DFT results

[DFT-PBEsol] AgCu3Ru4 in No. 166: atomic volume = 13.2 Å3/atom
[PBE+D3(BJ)] GeP in C2/m, sheet, 1 layer: cleavage energy E_cl = 0.51 J m-2
[DFT-PBEsol] Al4SbAs2P in No. 111: theoretical band gap = 0.53 eV
[DFT-PBE] WC-type NbN (11-20), 11.8 Å film: workfunction = 4.09 eV [lab value: NbN (phase not stated): work function 3.92 eV]
[DFT-PBE] GaCuSSe (11-20) in No. 156, 3.9 Å film: E_vac − E_CBM = 3.69 eV
[DFT-PBEsol] AlNiRuTa (110) in No. 99, 8.4 Å film: DOS within ~0.2 eV of E_F = 0.738 states/eV per atom
[DFT-PBEsol] Mg3ZnSe3S in P4/mmm: G_H = 45.83 GPa, Young's modulus E in the Hill approximation = 113.4 GPa
[DFT-r2SCAN] YScN2 in P4/mmm, (110) surface, 11.7 Å film: E_vac − E_CBM = 2.91 eV
[DFT-PBE] purple plague (Al2Au): atomic volume = 18.5 Å3/atom [lab value: volume 18.00 Å³/atom (diffraction)]
[HSE06@PBE] MgSiN2 (11-20) in No. 160, 6.2 Å film: ionisation energy = 5.84 eV
[BLYP] C1b PtMnSb (110), 11.0 Å film: DOS within ~0.2 eV of E_F = 0.377 states/eV per atom, spin polarisation near the Fermi level = 56.95 %, maximum atom-resolved spin moment = 3.895 μ_B
[DFT (LDA)] SiTe2 in No. 164, 2D slab, 5 layers: DOS within ~0.2 eV of E_F = 0.487 states/eV per atom